| Formula | Space group | System | Theory | Remark | Result | measured |
|---|---|---|---|---|---|---|
| B2 TiFe | - | - | PW91 | - | density of states within about 0.4 eV of the Fermi energy 0.373 states/eV per atom | - |
| SnGe | P3m1 | (11-20) surface, 8.6 Å film, hydrogen-capped | DFT-PBEsol | - | surface formation energy with respect to the bulk and H₂ molecules 0.317 J m⁻² | - |
| In₂Al₄As₅P | Cm | - | PBEsol+D3 | - | calculated bandgap 1.17 eV | - |
| barium calcium tungsten oxide (Ba₂CaWO₆) | I4/m | neutral interstitial F atom, 30 atoms/cell | DFT-PBE | - | M_tot per cell 1 μ_B; maximum local spin moment 0.489 μ_B | - |
| hafnium titanium nitride (HfTiN) | Cmmm | (010) surface plane, 11.3 Å thick film | DFT-PBEsol | - | density of states within about 0.2 eV of the Fermi energy 0.830 states/eV per atom | - |
| ordered GeSe₀.₅Te₀.₅ | Cm | - | SevenNet-l3i5 (machine-learned potential) | - | incompressibility 30 GPa | GeSe0.5Te0.5 (alloy, R3m): bulk modulus 43 GPa (synchrotron powder XRD in a diamond anvil cell) |
| ordered Sn₀.₂₅Si₀.₇₅ | C2/m | (100) surface plane, H-terminated 13.2 Å slab | AM05 | - | ionisation energy 4.51 eV | - |
| CdZnS2 | R3m | (11-20) surface, 8.0 Å film | HSE03 | - | EA 3.79 eV | - |
| cubic SnBaO₃ | Pm-3m | - | AM05 | - | calculated bandgap 0.67 eV | band gap 3.1 eV (perovskite) |
| PdSbSe | P2₁3 | (001) surface plane, 12.6 Å thick film | r2SCAN+rVV10 | - | density of states within about 0.2 eV of the Fermi energy 0.298 states/eV per atom | - |
| B3Al2As5 | C2 | (100) surface, 16.5 Å film | DFT-PBE | - | EA 3.68 eV | - |
| nickel sulfide (NiS) | P-3m1 | neutral S antisite on the Ni site, 36-atom host supercell, Ni-rich regime | DFT-PBE | - | defect formation energy 3.47 eV | - |
| Sr2NCl | R-3m | O substituting for N, 25% O | DFT-PBE | - | calculated widest gap in the density of states around E_F 1.717 eV; calculated E_gap (HOMO-LUMO) 0.000 eV | - |
| TbYGa4 | P6/mmm | neutral Y-on-Tb antisite, 24-atom cell | DFT-PBEsol | doubtful | density of states within about 0.4 eV of the Fermi energy 1.077 states/eV per atom; spin polarisation near the Fermi level -58.47 % | - |
| ZnSiO₃ | C2/m | (100) surface plane, 19.9 Å thick film | DFT-PBE | - | mean NN distance 1.799 angstrom; distance between the top and bottom atomic planes of the slab 18.28 angstrom; shortest nearest-neighbor distance 1.717 angstrom | - |
| half-Heusler IrMnSb | F-43m | neutral Ir vacancy, 24-atom cell | DFT-PBEsol | - | density of states within about 0.4 eV of the Fermi energy 0.480 states/eV per atom; spin polarisation near the Fermi level 30.51 %; M_tot per cell 25.95 μ_B; maximum local spin moment 3.521 μ_B | - |
| TaVH | Cm | (010) surface, 8.0 Å film | DFT-PBEsol | - | work function 3.80 eV | - |
| cobalt nickel platinum boride (Co₄Ni₃PtB₄) | Amm2 | - | DFT-PBEsol | doubtful: the average over energy may be far from the value at the Fermi level itself, and can even change the other way | density of states within about 0.4 eV of the Fermi energy 0.866 states/eV per atom; spin polarisation near the Fermi level -27.28 % | - |
| Ta2W3C2N3 | P3m1 | H substituting for N (site 1 of 3), 16.7% H | DFT-PBEsol | - | density of states within about 0.4 eV of the Fermi energy 0.208 states/eV per atom | - |
| TaN | P-62m | (10-10) surface, 7.6 Å film | DFT-PBE | - | γ_surf 2.66 J m⁻² | - |
| WMoSe2Te2 | - | sheet | GLLB-SC | - | conduction-band effective mass 0.44 m_e | - |
| magnesium oxide (MgO) | - | (110) surface plane, 6.0 Å thick film | DFT (r2SCAN) | - | calculated min. direct gap 2.539 eV | bulk MgO (rock-salt, Fm-3m): band gap 8.0 eV (approximate value) |
| InGa2N3 | P3m1 | - | HSE06@PBE | - | calculated widest gap in the density of states around E_F 1.609 eV; calculated E_gap (HOMO-LUMO) 1.609 eV | - |
| RuIrSi4 | R-3m | (11-20) surface, 6.0 Å film | DFT (LDA) | - | work function 4.84 eV | - |
| zincblende NbN | - | (110) surface plane, 6.7 Å thick film | DFT (r2SCAN) | - | γ_surf 0.74 J m⁻² | - |
| BP | P6₃/mmc | 2D sheet, 3 ML | rev-vdW-DF2 | - | ionisation energy 5.33 eV | - |
| ordered Ge₀.₅Si₀.₅O₂ | Pmmm | neutral O vacancy (next to 1 Ge and 2 Si), 36-atom cell, chemical potentials of the pure elements | PBE+D3 | doubtful: it includes the strain energy of another functional's geometry | defect formation energy 4.37 eV | - |
| ordered Cd₀.₅Zn₀.₅Se | R3m | - | hybrid DFT (HSE06) | - | calculated bandgap 2.02 eV | Cd0.5Zn0.5Se (alloy, F-43m): band gap 2.1 eV (experimental value quoted from Adachi's 2009 compilation) |
| SnTiSe₂Te₂ | Pm | - | DFT (LDA) | - | density of states within about 0.4 eV of the Fermi energy 0.474 states/eV per atom | - |
| K-Ga compound K₂Ga₃ | I4/mmm | neutral Ga vacancy (4-fold site), 30-atom host supercell, K-rich regime | DFT (r2SCAN) | - | defect formation energy 1.07 eV | - |
| Hf2ZrC2N | P2/m | - | PET-OMat-S (machine-learned potential) | - | cell volume per atom 12.4 A^3/atom | - |
| Hf-Ti compound Hf₂Ti₇ | Amm2 | (010) surface plane, 20.4 Å thick film | DFT-PBE | - | density of states within about 0.2 eV of the Fermi energy 1.219 states/eV per atom | - |